DFT results

r²SCAN predicts that Nb3W6Ta2Mo (Immm) (at 3 GPa) has a lattice constant a of 4.527 angstrom, a lattice parameter b of 9.058 angstrom, a lattice constant c of 9.594 angstrom, a ρ_calc of 15.53 g/cc, a mean nearest-neighbor separation of 2.759 angstrom and a shortest center-to-vertex distance in the Nb coordination polyhedron of 2.751 angstrom.
HSE06+D3 gives beta-As2Te3 (R-3m) a lattice constant a of 4.023 angstrom, a lattice constant c of 29.34 angstrom, a ρ_calc of 6.452 g/cc, a mean nearest-neighbor separation of 2.834 angstrom, a shortest center-to-vertex distance in the Te coordination polyhedron of 2.804 angstrom and a maximum first-shell Te–neighbour separation r_max of 2.956 angstrom. In the lab, it shows a = 4.047, c = 29.492 Å (300 K, powder diffraction). In the lab, As2Te3 (monoclinic, C2/m) shows a density of 6.25 g/cm³.
r²SCAN gives Nb6C5N (P-31m, #162) ((0001) plane strained biaxially by -0.5%) a lattice constant a of 5.329 angstrom, a lattice constant c of 5.382 angstrom, a ρ_calc of 7.921 g/cc, a mean nearest-neighbor separation of 2.222 angstrom, a shortest center-to-vertex distance in the C coordination polyhedron of 2.216 angstrom and a maximum first-shell C–neighbour separation r_max of 2.239 angstrom.
r²SCAN predicts that Mo5Ta2 (R-3m, #166) ((10-10) plane strained biaxially by -1%) has a lattice constant a of 4.529 angstrom, a lattice constant c of 19.23 angstrom, a ρ_calc of 12.40 g/cc, a mean nearest-neighbor separation of 2.700 angstrom, a shortest center-to-vertex distance in the Ta coordination polyhedron of 2.742 angstrom and a maximum first-shell Ta–neighbour separation r_max of 3.189 angstrom.
r²SCAN predicts that Ga2Al2N3As (P3m1, #156) (-2.4% uniaxial deformation along [0001]) has a lattice constant a of 3.352 angstrom, a lattice constant c of 10.91 angstrom, a ρ_calc of 4.856 g/cc, a mean nearest-neighbor separation of 1.957 angstrom, a shortest center-to-vertex distance in the As coordination polyhedron of 2.279 angstrom and a maximum first-shell As–neighbour separation r_max of 2.407 angstrom.
PBEsol gives Ni3In (P63/mmc) (+4.5% biaxial strain in the (0001) plane) a lattice constant a of 5.503 angstrom, a lattice constant c of 4.024 angstrom, a ρ_calc of 9.155 g/cc, a mean nearest-neighbor separation of 2.524 angstrom, a shortest center-to-vertex distance in the Ni coordination polyhedron of 2.482 angstrom and a maximum first-shell Ni–neighbour separation r_max of 2.985 angstrom. As measured, unstrained Ni3In (DO19, P63/mmc) has a = 5.33, c = 4.25 Å.
r²SCAN predicts that Ga2CdZn3N2O4 (P1, #1) (-0.75% uniaxial deformation along [100]) has a lattice constant a of 5.281 angstrom, a lattice parameter b of 5.651 angstrom, a lattice constant c of 5.707 angstrom, a ρ_calc of 6.043 g/cc, a mean nearest-neighbor separation of 1.940 angstrom and a shortest center-to-vertex distance in the N coordination polyhedron of 1.878 angstrom.
PBEsol gives Al4Co5Fe (P4/mmm, #123) (under an applied pressure of 15 GPa) a lattice constant a of 2.762 angstrom, a lattice constant c of 13.77 angstrom, a ρ_calc of 7.247 g/cc, a mean nearest-neighbor separation of 2.383 angstrom, a shortest center-to-vertex distance in the Al coordination polyhedron of 2.391 angstrom and a maximum first-shell Al–neighbour separation r_max of 2.407 angstrom.
r²SCAN predicts that Ir4ScMg (F-43m, #216) (-0.5% uniaxial deformation along [111]) has a lattice constant a of 7.331 angstrom, a ρ_calc of 14.13 g/cc, a mean nearest-neighbor separation of 2.732 angstrom, a shortest center-to-vertex distance in the Ir coordination polyhedron of 2.583 angstrom, a maximum first-shell Ir–neighbour separation r_max of 2.601 angstrom and an average transverse strain of 0.144 %.
r²SCAN gives Ru4RhNi (P3m1) a lattice constant a of 2.683 angstrom, a lattice constant c of 12.63 angstrom, a ρ_calc of 11.94 g/cc and a mean nearest-neighbor separation of 2.586 angstrom.
r²SCAN predicts that Nb3TaN4 (P21/m, #11) has a lattice constant a of 6.240 angstrom, a lattice parameter b of 4.354 angstrom, a lattice constant c of 7.086 angstrom, a ρ_calc of 9.889 g/cc, a mean nearest-neighbor separation of 2.137 angstrom and a β angle of the conventional unit cell of 115.9 deg.
r²SCAN gives TiZrHf2Si4 (Pm, #6) (-3% uniaxial deformation along [100]) a lattice constant a of 5.044 angstrom, a lattice parameter b of 3.764 angstrom, a lattice constant c of 6.885 angstrom, a ρ_calc of 7.731 g/cc, a mean nearest-neighbor separation of 2.534 angstrom and a shortest center-to-vertex distance in the Zr coordination polyhedron of 2.660 angstrom.